{"compound": "trigonal Al2Co6NbHfTa2", "space_group": "P3m1, No. 156", "method": "MACE-MPA-0 (machine-learned potential)", "minimum optical phonon frequency ω_min at the Γ point (imaginary modes negative) [cm-1]": 49.76}
{"compound": "MoO3", "system": "freestanding sheet", "method": "GGA-PBE", "valence band maximum below the vacuum level [eV]": 8.19}
{"compound": "monoclinic Nb2Zr3O10", "space_group": "C2/m, No. 12", "system": "under uniaxial strain of -0.8% in the [100] direction", "method": "GGA-PBEsol", "lattice constant a [Å]": 11.69, "b-axis lattice constant [Å]": 3.570, "cell length c [Å]": 8.691, "crystal density [g/cm3]": 6.519, "mean NN distance [Å]": 2.148, "minimum first-shell coordination distance d_min of O [Å]": 2.119}
{"compound": "orthorhombic Li2HOI", "space_group": "Pnma, No. 62", "method": "GGA-PBE", "atomic volume [Å^3/atom]": 19.6, "experiment": "volume 19.12 Å³/atom (diffraction)"}
{"compound": "hexagonal PdLi", "space_group": "P-6m2, No. 187", "method": "PBE+D2", "calculated energy band gap [eV]": 0.00}
{"compound": "rhombohedral GaScO3", "space_group": "R32, No. 155", "method": "SevenNet-l3i5 (machine-learned potential)", "isotropic shear modulus μ (Hill approximation) [GPa]": 74.47, "Young's modulus E in the Hill approximation [GPa]": 196.5, "elastic modulus C11 [GPa]": 310.1, "elastic modulus C12 [GPa]": 148.3, "elastic modulus C13 [GPa]": 116.6, "elastic modulus C33 [GPa]": 262.0}
{"compound": "rhombohedral ZnHgSSe", "space_group": "R3m, No. 160", "system": "under uniaxial strain of -3.6% in the [0001] direction", "method": "r²SCAN", "minimum optical phonon frequency ω_min at the Γ point (imaginary modes negative) [cm-1]": 25.91}
{"compound": "lead-tin yellow type I (SnPb2O4)", "space_group": "P42/mbc, No. 135", "system": "(100) plane strained biaxially by -1.2%", "method": "GGA-PBE", "cell length c [Å]": 6.403, "crystal density [g/cm3]": 7.746, "mean NN distance [Å]": 2.139, "minimum first-shell coordination distance d_min of Sn [Å]": 2.085, "longest Sn bond length in the first coordination shell [Å]": 2.128, "strain perpendicular to the (100) plane [%]": 1.646, "experiment": "unstrained SnPb2O4 (tetragonal description, ambient phase, P42/mbc): a = 8.728, c = 6.297 Å (single crystal, single-crystal X-ray diffraction)"}
{"compound": "orthorhombic PdCo3", "space_group": "Imm2, No. 44", "method": "GGA-PBEsol", "atomic volume [Å^3/atom]": 11.6}
{"compound": "hexagonal ZrN", "space_group": "P63/mmc, No. 194", "method": "WC", "remark": "doubtful", "density of states N(E) averaged over approximately E_F ± 0.2 eV [states/eV per atom]": 0.310, "mean Fermi speed [10⁵ m/s]": 5.739}
{"compound": "monoclinic Sn3Ge4Si3", "space_group": "Cm, No. 8", "system": "(11-20) plane strained biaxially by +2%", "method": "vdW-DF-C09", "atomic volume [Å^3/atom]": 26.6}
{"compound": "tetragonal ZrHfPb2O6", "space_group": "P4/mmm, No. 123", "system": "using the Pb2HfTiO6 cell parameters", "method": "GGA-PBE", "calculated energy band gap [eV]": 2.38}